| Compound | Space group | Method | Mean atomic volume [Å^3/atom] | experiment |
|---|---|---|---|---|
| β-Y2Si2O7 | C2/m | DFT-LDA | 12.6 | volume = 12.92 Å³/atom (280 K, diffraction) |